Simulation summary

Crystal & Symmetry & System & Method & Remark & Result & measured \\
\hline
rhombohedral Mg$_{3}$Ru$_{2}$In$_{2}$ & R$\bar{3}$m & - & PBEsol+DMFT & - & largest screened d-shell local moment in the paramagnetic phase 0.089 μB; largest unscreened (instantaneous) d-shell local moment 1.386 μB; ratio of the quasiparticle effective mass to the band mass 1.159 & - \\
WOBr4 & I4 & -2.25% biaxial strain in the (001) plane, other dimensions held & r2SCAN+rVV10 & - & mean nearest-neighbor separation 2.229 Å; shortest Br–neighbor distance in the first coordination shell 2.455 Å; distance from bromine to the furthest atom in its first coordination sphere 2.455 Å & - \\
trigonal InAl$_{2}$ & P$\bar{3}$m1 & -3% (0001) biaxial strain & r2SCAN meta-GGA & - & average volume per atom 18.9 Å³/atom & - \\
rhombohedral RbLaSe$_{2}$ & R$\bar{3}$m & - & r2SCAN meta-GGA & - & average volume per atom 34.3 Å³/atom & volume = 33.60 Å³/atom (153 K, diffraction) \\
orthorhombic W$_{2}$Co$_{3}$Ag$_{3}$ & Amm2 & - & SevenNet-l3i5 (machine-learned potential) & - & average volume per atom 15.0 Å³/atom & - \\
Sb9Se4S2 & P-1 & - & PET-OMAD-S (machine-learned potential) & - & average volume per atom 26.2 Å³/atom & - \\
tetragonal AgInGa$_{5}$ & P4/mmm & +1.2% (110) biaxial strain & r2SCAN meta-GGA & - & average volume per atom 19.8 Å³/atom & - \\
BaBiNaO$_{6}$Ti & F$\bar{4}$3m, cubic & (001) plane strained biaxially by +1%, remaining dimensions unchanged & DFT (PBEsol) & doubtful: two programs disagree under PBEsol & theoretical minimum direct band gap 0.768 eV & - \\